Simulation summary

CsLaS2 (R-3m) | PBEsol | atomic volume: 31.5 Å^3/atom
AuGaSTe (Pm) | PBE | atomic volume: 28.3 Å^3/atom
Ta<sub>4</sub>MoC<sub>5</sub> (R-3m) | PBEsol | atomic volume: 10.8 Å^3/atom
Cd<sub>2</sub>Hg<sub>3</sub>ZnTe<sub>6</sub> (P3m1), P3m1 ordering, 20% unlike pairs | PET-OMAD-S (machine-learned potential) | atomic volume: 33.4 Å^3/atom
ordered CoW<sub>0.5</sub>Mo<sub>0.5</sub>O<sub>4</sub> (P2), -3.6% axial strain in the [100] direction | PET-OMat-S (machine-learned potential) | atomic volume: 11.1 Å^3/atom
MgZn<sub>6</sub>O<sub>7</sub> (Cm), (001) biaxial strain, ε = +1% | SevenNet-0 (machine-learned potential) | atomic volume: 12.5 Å^3/atom
MnP-type NiSi (Pnma), at 5 GPa | PBE | atomic volume: 11.9 Å^3/atom [expt.: NiSi (Pnma) at ambient pressure: volume 12.15 Å³/atom (diffraction)]
PdAg (Pm) | MACE-MPA-0 (machine-learned potential) | atomic volume: 16.6 Å^3/atom
lead zirconium oxide (I4/m) | PBE | atomic volume: 18.0 Å^3/atom [expt.: PbZrO3 (Pbam): volume 14.25 Å³/atom (300 K, diffraction)]
ordered Sc<sub>0.5</sub>Ga<sub>0.5</sub>N (P-6m2) | PET-OMat-S (machine-learned potential) | atomic volume: 12.6 Å^3/atom
YAl<sub>2</sub>N<sub>3</sub> (Immm) | SevenNet-l3i5 (machine-learned potential) | atomic volume: 10.8 Å^3/atom
RbCuMnS<sub>2</sub> (I-4m2), (001) biaxial strain, ε = -4.5% | CHGNet 0.3.0 (machine-learned potential) | atomic volume: 21.1 Å^3/atom